Computed values

When Ru₂Rh₄In₅Ga [I4mm] is calculated with DFT (PBEsol), the calculated band gap is 0.00 eV. We ran DFT (r2SCAN) on CdHgSTe [Cm] (+1.2% [010]/[001] shear strain) and found that its calculated band gap is 0.21 eV. When HfMnCoRh [F4̄3m] is calculated with hybrid DFT (HSE06), the calculated band gap is 0.00 eV. When gallium arsenide (GaAs) [P4₂/mnm] ((001) in-plane biaxial strain of +3.6%, no out-of-plane cell relaxation) is calculated with hybrid DFT (HSE06), the calculated band gap is 0.71 eV. In experiments on unstrained GaAs (F-43m), the band gap is 1.42 eV (300 K, bulk). We ran DFT (LDA) on PtNiGeSi [Pmm2] and found that its calculated band gap is 0.00 eV. We ran DFT (PBEsol) on W₃RuCN [C2] (remark: doubtful: it relaxed to a cell whose proportions differ from the given one's by over 8%) and found that its calculated band gap is 0.00 eV. When Zr₂SSe₂Te [P3m1] (in the unit cell of Ge₂SSe₂Te) is calculated with DFT (r2SCAN), the calculated band gap is 0.00 eV. We ran HSE06+D3(BJ) on antimony telluride (Sb₂Te₃) [C2/m] and found that its calculated band gap is 0.57 eV. Experiment gives Sb2Te3 (phase not stated) a band gap of 0.3 eV (thermal gap, slowly crystallized samples; zero gap also reported). We ran hybrid DFT (HSE06) on CdZn₃TeSSe₂ [Amm2] and found that its calculated band gap is 0.95 eV. We ran HSEsol on KIF₂ [P6₃/mmc] (+3% biaxial strain parallel to (101̄0)) and found that its calculated band gap is 2.80 eV. When titanium tritelluride (TiTe₃) [P4/mmm] is calculated with SCAN, the calculated band gap is 0.00 eV. When Cd₃STeSe [Cm] is calculated with TM, the calculated band gap is 0.52 eV. When NbRhSn [F-43m] (-0.75% uniaxial strain along [111]) is calculated with DFT (LDA), the calculated band gap is 0.64 eV. When RuCu₈ [I4/mmm] is calculated with OFR2, the calculated band gap is 0.00 eV. When CaBiSe3 [C2/m] is calculated with DD-PBE0+SOC, the calculated band gap is 1.11 eV. When MgZr₂Si [P4/mmm] is calculated with DFT (LDA), the calculated band gap is 0.00 eV. We ran DD-PBE0+SOC on barium trisulfide (BaS₃) [Aea2] (-2.4% uniaxial deformation along [010]) and found that its calculated band gap is 2.66 eV. Experiment gives BaS3 (P-421m) an optical gap of 2.6 eV (give or take 0.1, at room temperature, from a Tauc plot of transmittance, on a polycrystalline film). When EuAgSeF [P4/nmm] (+3% [110] uniaxial strain, lateral dimensions fixed) is calculated with hybrid DFT (HSE06) (remark: doubtful), the calculated band gap is 1.27 eV. In experiments on unstrained EuAgSeF (P4/nmm), the band gap is 2.11 eV (powder, diffuse reflectance spectroscopy). We ran DFT (PBEsol) on SrHgAsH [P3m1] and found that its calculated band gap is 0.52 eV. We ran r2SCAN+rVV10 on LaAgMgAl₄ [P4/mmm] (in the unit cell of LaAgMgIn₄) and found that its calculated band gap is 0.00 eV. We ran DD-r2SCANH on Sn₂SiS₃Se₃ [P3m1] (in the unit cell of Sn₂GeS₃Se₃) and found that its calculated band gap is 1.49 eV. When Ca3N2 [P-3m1] (-1.2% biaxial strain in the (10-10) plane) is calculated with TPSSh, the calculated band gap is 2.37 eV. When unstrained Ca3N2 (α, anti-bixbyite, Ia-3) is measured, the band gap is 1.55 eV. When TiO2-II [Pbcn] (-1.2% uniaxial strain along [010]) is calculated with HISS, the calculated band gap is 4.97 eV. Experimentally, TiO2 (Pbcn) has a band gap of 3.18 eV (powder, nanostructure, valence-loss EELS and UV-VIS diffuse reflectance). We ran r2SCAN+SOC on Mg₂Sc₂Ag₃Zn [P4̄m2] and found that its calculated band gap is 0.00 eV.